MnO6Ta2 (space group P42/mnm, no. 136); PBEsol; atomic volume 11.6 Å³ per atom; vs experimental value: MnO6Ta2 (Pbcn): volume = 11.71 Å³/atom (diffraction)
O4SiZr (space group P63mc, no. 186), (0001) plane strained biaxially by +3%, remaining dimensions unchanged; PBEsol; E_strain 29.12 meV per atom; mean in-plane normal stress in the tension-positive convention 6.331 GPa
orthorhombic tridymite (O2Si) (space group C2221, no. 20); HSE06@PBE; calculated minimum direct energy gap 7.355 eV; vs experimental value: O2Si (P42/mnm): optical gap = 8.75 eV (single crystal, 290 K, optical absorption threshold)
BCr2LaO6 (space group R32, no. 155), [1-100]–[0001] shear strain: +2.25%; PBE; total magnetic moment per atom 0.00 μB per atom
HfZr2O6 (space group C2), -1% uniaxial strain along [001]; PW91 (remark: doubtful); directionally averaged hole effective mass (harmonic mean) 2.171 m0
LiYHfZrO6 (space group I-4); PBE; atomic volume 13.0 Å³ per atom
BiMn2O6Sb (space group R3, no. 146), non-spin-polarized; PBE; a-axis lattice constant 5.469 angstrom; c 13.37 angstrom; mass per unit volume 7.717 g/cm^3; average nearest-neighbour interatomic distance 2.007 angstrom
hexagonal-diamond Ge (space group P63/mmc, no. 194), under uniaxial strain of +3% in the [11-20] direction, other dimensions fixed; RPBE; E_strain 7.339 meV per atom; longitudinal stress in uniaxial tension (+) or compression (−) 3.183 GPa
AlGaN2 (space group P3m1, no. 156), (0001) plane strained biaxially by +2%, remaining dimensions unchanged; PBE+D3(BJ); directionally averaged hole effective mass (harmonic mean) 0.914 m0
rhombohedral GaLaO3, (0001) plane strained biaxially by +1.5%, remaining dimensions unchanged; PBE; calculated minimum direct energy gap 3.491 eV; vs experimental value: unstrained GaLaO3 (orthorhombic perovskite, Pnma): band gap = 4.4 eV
AsFeS (space group P21/c, no. 14), -2% isotropic strain within the (100) plane; PBEsol (remark: doubtful); E_strain 16.53 meV per atom
thortveitite-type In2Ge2O7 (space group C2/m), -1.2% uniaxial strain along [001]; PBEsol; maximum first-shell In–neighbour separation r_max 2.211 angstrom; strain averaged over the two transverse directions 0.418 %
O4SiTi (space group Pmma, no. 51), +1.5% isotropic strain within the (001) plane; PBE; a-axis lattice constant 5.565 angstrom; lattice parameter b 5.760 angstrom; c 7.841 angstrom; mass per unit volume 1.849 g/cm^3; average nearest-neighbour interatomic distance 1.691 angstrom; d_min(Si–first shell) 1.635 angstrom
WZ InP; r2SCAN; elastic stiffness constant C33 136.5 GPa; elastic stiffness constant C44 28.56 GPa
defect chalcopyrite Ga2S4Zn; PBEsol; lowest zone-centre optic mode frequency (negative when imaginary) 104.3 cm-1; average electronic part of the relative permittivity 6.254; polarization-averaged long-wavelength refractive index 2.501; birefringence (ne − no) 0.024
NiAgCu2 (space group R3m), +1% uniaxial strain along [0001]; MACE-MPA-0 (machine-learned potential); E_strain 0.684 meV per atom; longitudinal stress in uniaxial tension (+) or compression (−) 1.633 GPa
CsF6HgMnRb (space group I-4m2, no. 119); PBEsol; a-axis lattice constant 6.522 angstrom; c 9.243 angstrom; mass per unit volume 4.966 g/cm^3; average nearest-neighbour interatomic distance 2.217 angstrom
CaO6PbRu2 (space group I-42m, no. 121), keeping the SrPbRu2O6 lattice; PBEsol; total magnetic moment per atom 0.29 μB per atom
CoNiPd2 (space group Pmm2, no. 25); optB88-vdW; DOS near EF (about ±0.2 eV) 1.052 states/eV per atom; average band velocity magnitude at EF 2.981 10⁵ m/s; spin polarization near EF -73.95 %; maximum site-projected spin moment 1.874 μ_B
PtS3SeTi, isolated sheet; r2SCAN (remark: doubtful: it includes the strain energy of another functional's geometry); E_form -0.90 eV atom⁻¹
AsAuClIn (space group R3m, no. 160); RPBE; calculated band gap 0.30 eV
GeN2Zn (space group P-6m2, no. 187); r²SCAN+D3(BJ) (remark: doubtful); DOS near EF (about ±0.2 eV) 0.309 states/eV per atom
BFe2Sb (space group P21, no. 4), +2.25% isotropic strain within the (001) plane; PBE; maximum first-shell Fe–neighbour separation r_max 2.219 angstrom; (001) out-of-plane strain -2.258 %
In3GaS4 (space group Cmmm), on the lattice of In3GaSe4; PBEsol (remark: without LO-TO splitting); highest phonon wavenumber at q = 0 (without LO–TO splitting) 193 cm-1
C5PtSi5Sn (space group P3m1, no. 156), +2.4% strain applied along the [1-100] axis; PET-OMat-S (machine-learned potential); atomic volume 12.8 Å³ per atom
Cd5Pd5Sr2 (space group P-6m2, no. 187), -1.2% isotropic strain within the (0001) plane; rSCAN; DOS near EF (about ±0.4 eV) 0.384 states/eV per atom
Ge3Si7Sn4 (space group R3m, no. 160), under 1.5 GPa; PBEsol; atomic volume 23.8 Å³ per atom
rutile-type O2Ta; RPBE; atomic volume 12.2 Å³ per atom; vs experimental value: O2Ta (I41/a): volume = 11.31 Å³/atom (diffraction)
Cr2I2ClBr3, sheet, +0.5% biaxial strain in its plane; HSE06 (remark: doubtful); ionization potential 7.23 eV
HfPtS2Se2, sheet; HSE03; calculated minimum direct energy gap 1.497 eV
MoNbO6V2 (space group R3, no. 146); RPBE (remark: doubtful: it includes the strain energy of another functional's geometry); E_form -1.91 eV atom⁻¹
GeO6PbW (space group P2, no. 3), under 1 GPa; PBE; electron effective mass 1.82 m0